Computed values

orthorhombic Ba2Sc2O5 in No. 55, cesium atom occupying a barium lattice site (CsBa), substituted fraction x = 1/8 by r2SCAN+rVV10 -> calculated widest band gap in the vicinity of the Fermi level 2.934 eV, calculated highest occupied to lowest unoccupied eigenvalue gap 0.000 eV
HfSSe in P1 by LDA -> calculated widest band gap in the vicinity of the Fermi level 0.558 eV, calculated highest occupied to lowest unoccupied eigenvalue gap 0.558 eV
monoclinic AlNbO4 in C2/m, Hf substituting for Al, 1 in 6 by evGW0@r2SCAN -> calculated widest band gap in the vicinity of the Fermi level 4.104 eV, calculated highest occupied to lowest unoccupied eigenvalue gap 1.273 eV
hexagonal Bi2Si3O9 in No. 176, erbium atom occupying a bismuth lattice site (ErBi), substituted fraction x = 1/4 by HSE06 (remark: doubtful) -> calculated widest band gap in the vicinity of the Fermi level 5.018 eV
monoclinic Tl2Hg3Se4 in No. 15, magnesium atom occupying a thallium lattice site (MgTl), substituted fraction x = 1/8 by EV93 -> calculated widest band gap in the vicinity of the Fermi level 0.937 eV, calculated highest occupied to lowest unoccupied eigenvalue gap 0.000 eV [experimental value: undoped Tl2Hg3Se4 (C2/c): optical gap 1.57 eV (at an unstated temperature)]
tetragonal BPSe4 in No. 82, neutral antisite selenium on the boron sublattice (SeB), supercell of 30 atoms by HSE06 (remark: doubtful) -> calculated widest band gap in the vicinity of the Fermi level 0.680 eV, total magnetization of the cell 1 μ_B, highest spin magnetic moment among all atomic sites 0.251 μ_B
monoclinic SrBi2O4 in No. 12, ruthenium atom occupying a bismuth lattice site (RuBi) (site 2 of 2), substituted fraction x = 1/8 by HSE06 -> calculated widest band gap in the vicinity of the Fermi level 2.276 eV, calculated highest occupied to lowest unoccupied eigenvalue gap 2.276 eV, total magnetization of the cell 1 μ_B, highest spin magnetic moment among all atomic sites 0.790 μ_B
rhombohedral CsRb2Ag3Bi2 in No. 166, platinum atom occupying a silver lattice site (PtAg), substituted fraction x = 1/12 by HSE06 -> calculated widest band gap in the vicinity of the Fermi level 0.713 eV, calculated highest occupied to lowest unoccupied eigenvalue gap 0.351 eV, total magnetization of the cell 1 μ_B, highest spin magnetic moment among all atomic sites 0.329 μ_B